Simulation summary

rigid-ion Morse (force field) gives SnGeO4 (Cmmm) (+1.5% biaxial strain in the (010) plane) (remark: without LO-TO splitting) an ω<sub>max</sub>(Γ) of 892 cm^-1.

SCAN gives Co2Pd (I4/mcm) (on the lattice of Co2Cu) a magnetization M of 1.39 μ_B/atom.

PBE+D3(BJ) gives trigonal HfZrS<sub>4</sub> (P-3m1, #164) (-2.4% uniaxial strain along [1-100]) a length of lattice vector a of 3.556 angstrom, a length of lattice vector c of 11.51 angstrom, a calculated density of 5.169 g/cm^3, an average nearest-neighbor distance of 2.527 angstrom, a shortest Zr–X distance (X in the first shell) of 2.535 angstrom and a longest Zr bond length in the first coordination shell of 2.552 angstrom.

PET-OMAD-S (machine-learned potential) gives cubic SrOs<sub>4</sub>Sb<sub>12</sub> (Im-3, #204) a volume of 23.9 Å³ per atom.

PET-OMat-S+D3(BJ) (machine-learned potential) gives trigonal ZrSnS<sub>3</sub>Se (P3m1, #156) (+1.5% uniaxial strain along [1-100]) a ΔE vs. the undeformed cell of 1.784 meV per atom and a σ<sub>uniaxial</sub> (tensile > 0) of 1.661 GPa.

PBEsol gives monoclinic GaAl<sub>2</sub>As<sub>3</sub> (Cc, #9) (remark: without LO-TO splitting) an ω<sub>max</sub>(Γ) of 357 cm^-1.

As measured, unstrained AuAl2 (Fm-3m) has a band gap of 0 eV (a metal, no gap). PBEsol gives fluorite-type gold dialuminide (+0.8% uniaxial strain along [001]) a calculated energy gap of 0.00 eV.

PBEsol gives a freestanding sheet of Sb<sub>4</sub>Se<sub>5</sub>S (-0.8% uniaxial strain in its plane, at right angles to a shortest lattice vector) a calculated energy gap of 0.97 eV.

LDA (VWN) gives rhombohedral La<sub>2</sub>RuAlO<sub>6</sub> (R-3, #148) a near-Fermi-level density of states (DOS, window half-width ≈ 0.2 eV) of 0.479 states/eV per atom, a degree of spin polarisation around E<sub>F</sub> of -73.18 % and a largest single-site spin moment (m<sub>max</sub>) of 0.588 μB.

LAK gives orthorhombic PdNiGe<sub>2</sub> (Pmn2<sub>1</sub>, #31) (-2.4% biaxial strain in the (010) plane, other dimensions held) a near-Fermi-level density of states (DOS, window half-width ≈ 0.2 eV) of 0.267 states/eV per atom, a ΔE vs. the undeformed cell of 15.28 meV per atom and an average in-plane normal stress (+ tensile, − compressive) of -7.100 GPa.

PBE+SOC gives cubic perovskite PbMoO<sub>3</sub> a near-Fermi-level density of states (DOS, window half-width ≈ 0.2 eV) of 0.448 states/eV per atom.

HSE06@PBE predicts that CsRbH2 (R-3m) has a calculated energy gap of 3.38 eV.

PET-OMAD-S (machine-learned potential) predicts that a freestanding sheet of HfSeTe has a mean in-plane stiffness (2D Young's modulus) of 49.86 N/m.

rev-vdW-DF2 gives hexagonal close-packed metallic silver a bulk resistivity × MFP, c direction of 8.822 10⁻¹⁶ Ω m².

Experimentally, TeO2 (P41212) has a band gap of 3.58 eV (powder, 295 K, diffuse reflectance). GW (G₀W₀@PBE) predicts that alpha-tellurium(IV) oxide (P4<sub>1</sub>2<sub>1</sub>2, #92) has a calculated energy gap of 3.91 eV.

PET-OMat-S (machine-learned potential) gives rhombohedral In<sub>3</sub>Ga<sub>4</sub>P<sub>7</sub> (R3m, #160) a modulus of rigidity (Hill average) of 38.21 GPa, a Young's modulus (Voigt–Reuss–Hill average) of 96.10 GPa, a C11 of 120.7 GPa, a C12 of 39.61 GPa, a C13 of 33.38 GPa and a C33 of 140.7 GPa.

LDA gives RuCoPtSi6 (Imm2) (-0.75% biaxial strain in the (100) plane) a near-Fermi-level density of states (DOS, window half-width ≈ 0.2 eV) of 0.239 states/eV per atom.

Measurements on ZnTe (F-43m) find a band gap of 2.39 eV (2 K). LDA predicts that hexagonal zinc telluride (P6<sub>4</sub>22, #181) has a calculated E<sub>g</sub> (direct) of 0.575 eV.

PBEsol predicts that rock-salt NaCl (+2% uniaxial strain along [001]) has a minimum optical phonon frequency ω<sub>min</sub> at the Γ point (imaginary modes negative) of 142.2 cm^-1.

SCAN gives tetragonal iridium(IV) oxide (P4<sub>2</sub>/mnm, #136) (+2% uniaxial strain along [001], other dimensions held) a near-Fermi-level density of states (DOS, window half-width ≈ 0.2 eV) of 0.482 states/eV per atom, a ΔE vs. the undeformed cell of 8.514 meV per atom and a σ<sub>uniaxial</sub> (tensile > 0) of 13.26 GPa.

r2SCAN+D3(BJ) gives orthorhombic AlBN<sub>2</sub> (Pmm2, #25) (at 4 GPa) a volume of 10.6 Å³ per atom.

PBEsol gives tetragonal CdMg<sub>4</sub>O<sub>5</sub> (I-4m2, #119) a formation enthalpy of -2.34 eV atom⁻¹.

revPBE predicts that orthorhombic Hf<sub>3</sub>CN<sub>2</sub> (Immm, #71) has a calculated energy gap of 0.00 eV.

Experimentally, ZnS (F-43m) has a highest zone-centre phonon of 277.5 cm⁻¹ (16 K, Raman scattering). PBE gives wurtzite ZnS (P63mc) (remark: without LO-TO splitting) an ω<sub>max</sub>(Γ) of 322 cm^-1.